DFT results

Q: What does r2SCAN meta-GGA give for V3WMo8 (space group Immm)?
A: The average Bader volume per V atom is 10.8 Å^3, the average Bader volume per W atom is 17.1 Å^3 and the average Bader volume per Mo atom is 16.3 Å^3.

Task: estimate the r2SCAN meta-GGA result for AgCd₂GaS₄ (space group Pmn2₁, No. 31).
Answer: m*_h,b 0.60 m_e, hole effective mass along [001] 2.1 m_e and m_h* (∥ a) 2.2 m_e

Task: estimate the HSE06 hybrid DFT result for CoAl₂O₄ (space group Fd3̄m, No. 227).
Answer: computed VBM–CBM gap 5.10 eV
Experiment gives CoAl2O4 (Fd-3m) a band gap of 3.9 eV (powder, nanostructure, diffuse reflectance).

Task: estimate the r2SCAN meta-GGA result for Cu₂AgZn₆ (space group C2/m, No. 12).
Answer: spectral position of the reflectivity minimum 690 nm and reflectivity at the dip wavelength 64 %

Q: What does r2SCAN meta-GGA give for SrPd3Au2 (space group P6/mmm)?
A: The C11 is 159 GPa, the C12 is 78.3 GPa, the C13 is 81.4 GPa, the C33 is 239 GPa and the C44 is 43.1 GPa.

Q: What does r2SCAN meta-GGA give for TbCoSi₃ (space group I4mm, No. 107)?
A: The DOS at the Fermi level is 0.29 per eV per atom.

Task: estimate the r2SCAN+rVV10 result for C₈H₆Br₄ (space group P2₁/c, No. 14).
Answer: formation enthalpy -0.01 eV/atom

Task: estimate the r2SCAN meta-GGA result for ordered Ba₀.₆Sr₀.₄ (space group R3̄m, No. 166).
Answer: C11 17.0 GPa, C12 6.7 GPa, C13 2.8 GPa, C33 25.0 GPa, C44 4.9 GPa and C14 -3.9 GPa

Q: What does r2SCAN shifted to the HSE06 gap give for ScGaMoO₆ (space group P4₂nm, No. 102)?
A: The refractive index for 589 nm light polarised normal to the c axis is 2.45 and the refractive index n in the crystallographic c direction at λ = 589 nm is 2.53.

Task: estimate the r2SCAN meta-GGA result for MgHfO₃ (space group Cmcm, No. 63).
Answer: slope of E_g versus pressure 21.3 meV/GPa, computed band-gap deformation potential dE_g/d ln V -3.86 eV, computed V(∂E_g^dir/∂V) -3.86 eV and modulus of hydrostatic compression 181 GPa

Task: estimate the r2SCAN meta-GGA result for Mg₈RuCu₂ (space group Immm, No. 71).
Answer: L* (CIELAB colour) 84, CIELAB red-green coordinate a* 1, b* value -2 and C* (CIELAB color) 2

Q: What does r2SCAN meta-GGA give for BaY₄Si₅O₁₇ (space group P2₁/m, No. 11)?
A: The O 2p PDOS per atom integrated over occupied states is 5.1 and the normalized first moment of the occupied O 2p projected density of states about the VBM is -2.22 eV.

Q: What does r2SCAN meta-GGA give for CaPdZnAl (space group R3m, No. 160) (remark: metallic, and in good metals electrons carry most of the heat)?
A: The bulk modulus divided by modulus of rigidity is 2.01, the compressional wave velocity is 4.60 km s⁻¹, the v_t is 2.52 km s⁻¹, the mean sound speed is 2.81 km s⁻¹, the θ_Debye is 303 K and the minimum lattice thermal conductivity is 0.70 W/(m·K).

Task: estimate the r2SCAN meta-GGA result for Ti₂C (space group P3̄m1, No. 164).
Answer: interband imaginary permittivity ε″ at 0.5 eV 30, interband imaginary permittivity ε″ at 0.75 eV 32, interband imaginary permittivity ε″ at 1 eV 28, interband imaginary permittivity ε″ at 1.25 eV 15, interband imaginary permittivity ε″ at 1.5 eV 18 and interband imaginary permittivity ε″ at 2 eV 10

Task: estimate the r2SCAN+rVV10 result for BaPdPtSb₂ (space group I4/mmm, No. 139).
Answer: σ_abs/V for a small spherical nanoparticle in water at λ = 400–700 nm 21 μm²/μm³ and σ_abs/V for a small spherical nanoparticle in water at λ = 700–1350 nm 8.6 μm²/μm³

Task: estimate the GW (G0W0@r2SCAN) result for Ge₃Sb₂O₉ (space group P6₃/m, No. 176).
Answer: computed lowest direct bandgap 5.87 eV, Z(VBM) 0.79, quasiparticle weight at the conduction band minimum 0.83, computed band gap with SOC 5.53 eV and computed direct band gap with SOC 5.85 eV